Simulation summary

- In4SbP3 [P-43m], on the lattice of In4SbAs3: HSE theoretical minimum direct band gap 0.549 eV
- LiBS2 [P3m1]: HSE06@PBE theoretical minimum direct band gap 2.405 eV
- PtSnS4 [P3m1], -0.8% uniaxial deformation along [11-20]: HSE06@PBE (remark: doubtful: the k-points may have missed a band edge, or a crossing of bands) theoretical minimum direct band gap 2.117 eV
- Al2LuLaO6 [R3], biaxially strained by +0.5% in the (0001) plane: GGA-PBE theoretical minimum direct band gap 5.075 eV
- SrPbF4 [R-3m]: GW (G0W0 from PBEsol) theoretical minimum direct band gap 7.371 eV
- Zn2Sc3AlO8 [R-3m], on the lattice of Zn2Ga3AlO8: GGA-PBE theoretical minimum direct band gap 3.655 eV
- In2Al5Sb7 [I-4m2]: PBE+D3 theoretical minimum direct band gap 0.909 eV
- K2ClBr [C2/m], +6.75% shear strain between [100] and [010]: WC theoretical minimum direct band gap 4.587 eV
- GaN, 2D sheet: HSE theoretical minimum direct band gap 3.784 eV
- CuCl, 2D sheet: HSE theoretical minimum direct band gap 3.312 eV
- TiSiO4 [Cmmm], +1.6% biaxial strain in (010), no Poisson relaxation: GW (G0W0 from PBE) theoretical minimum direct band gap 2.740 eV
- SnCs4S4 [P-43m], biaxially strained by +2.4% in the (001) plane: GGA-PBE theoretical minimum direct band gap 2.320 eV
- Mg3Se2Te [P3m1], -1.5% biaxial strain in the (0001) plane: revPBE theoretical minimum direct band gap 1.771 eV
- TiO2 [P42/nmc]: SCAN theoretical minimum direct band gap 2.995 eV [measured: TiO2 (anatase, I41/amd): smallest direct gap = 3.98 eV (experiment quoted from earlier work)]
- GeO2 [C2221], biaxially strained by -2% in the (001) plane: GGA-PBE theoretical minimum direct band gap 3.619 eV [measured: unstrained GeO2 (rutile, P42/mnm): band gap = 4.68 eV]
- rock salt RbBr, biaxially strained by +3% in the (110) plane: GW (G0W0 from PBE) theoretical minimum direct band gap 6.494 eV [measured: unstrained RbBr (Fm-3m): band gap = 7.2 eV]